Computed values

Sc3CoC4 in No. 71
functional: DFT (r2SCAN)
E_surf for the lowest-energy termination of the most easily formed face: 1.95 J/m2
electron work function for the energetically most favorable surface orientation and termination: 2.00 eV

LaLu7Bi8O32 (1 1 1) surface in No. 79
functional: DFT (r2SCAN)
specific surface energy: 0.98 J/m2

Ta8Ru in No. 139
functional: r²SCAN+rVV10
volumetric mass density: 16.53 g cm⁻³
energy above the convex hull of competing phases: 7 meV atom⁻¹
energy of cohesion: 8.31 eV atom⁻¹
DOS at the Fermi level: 0.92 per eV per atom

Sc3MoO6 in No. 148
functional: r²SCAN+U+rVV10
site magnetic moment (max.): 1.73 μ_B
magnetisation μ_0M: 0.00 T
energy gain of the FM state over the most stable alternative spin configuration: -2 meV per magnetic atom

HgCdTe2 in P-4m2
functional: DFT (r2SCAN)
optical dielectric constant calculated with r2SCAN: 10.74

GaZr3Te3 in No. 11
functional: DFT (PBEsol)
volumetric mass density: 6.89 g cm⁻³
energy above the convex hull of competing phases: 114 meV atom⁻¹
DOS at the Fermi level: 0.40 per eV per atom

TbIrGa3 (1 0 3) surface in No. 62
functional: DFT (r2SCAN)
work function φ: 3.68 eV

Sc6GeSe5 in No. 12
functional: DFT (r2SCAN)
total magnetic moment per atom: 0.00 μB/atom

La2Pd4Al3 in Cmce, (021) surface
functional: DFT (r2SCAN)
work function φ: 3.07 eV

3C-silicon carbide in No. 216, Cl interstitial (Cl(i))
functional: the study of a defect in DD-RSH-CAM (with r²SCAN's lattice and size correction)
E_C − E_D (DD-RSH-CAM): 0.16 eV
min(E_T − E_V, E_C − E_T) for the deepest defect level in DD-RSH-CAM: 0.16 eV

calcium molybdate in No. 141
functional: DFT (r2SCAN)
volume: 14.9 A^3/atom
measured: CaMoO4 (I41/a): volume = 12.99 Å³/atom (298 K, diffraction)

α-magnesium sesquicarbide, Li interstitial (Li(i))
functional: a hydrogen-like model (on r²SCAN's band mass)
remark: a hydrogen-like estimate
donor ionization energy: 0.08 eV
energy separation between the deepest defect level and the nearest band edge: 0.08 eV